CrVO4-type InVO4: calculated and measured properties

Highest zone-center phonon (calculated without LO-TO splitting): calculated: PET-OMat-S (machine-learned potential) 896.8 cm⁻¹; DFT-r2SCAN 943 cm⁻¹; DFT-PBEsol 931.1 cm⁻¹; DFT-HSE06 978 cm⁻¹; BLYP 892.8 cm⁻¹; PET-OMAD-S (machine-learned potential) 922.1 cm⁻¹; r2SCANh 965 cm⁻¹ | measured: 918 cm⁻¹ (Raman)
Bulk modulus: calculated: DFT-PBE 78.2 GPa; DFT-PBEsol 81.89 GPa; r2SCAN+D3, Reuss's bound, as under hydrostatic pressure 80.8 GPa; PBE0 90.6 GPa; vdW-DF2 73.7 GPa; HSE06, Reuss's bound, as under hydrostatic pressure 84.5 GPa; r2SCAN+rVV10 88 GPa; DFT (LDA) 86.1 GPa; vdW-DF3-opt2 80.2 GPa; SCAN, Reuss's bound, as under hydrostatic pressure 81.9 GPa; DFT-r2SCAN 87.5 GPa; DFT-HSE06 90.27 GPa; PET-MAD, Reuss's bound at 300 K, on a structure that the potential relaxed and DFT didn't 79.9 GPa; rev-vdW-DF2 79.6 GPa | measured: 69 GPa (CrVO4-type)
Volume: calculated: DFT (LDA) 13.06 Å³/atom; GAM 14.28 Å³/atom; vdW-DF2 14.65 Å³/atom; DFT-HSE06 13.62 Å³/atom; revPBE 14.48 Å³/atom; DFT-PBEsol 13.57 Å³/atom; revTPSS 13.8 Å³/atom; PBE0 13.6 Å³/atom; PBEsol+U 13.59 Å³/atom; r2SCANh 13.44 Å³/atom; PBEsol, at 300 K with vibrations, on the crystal relaxed again in that 13.68 Å³/atom; PBE+D3 13.75 Å³/atom; DFT-PBE 14.15 Å³/atom; RPBE 14.65 Å³/atom | measured: 13.53 Å³/atom (diffraction)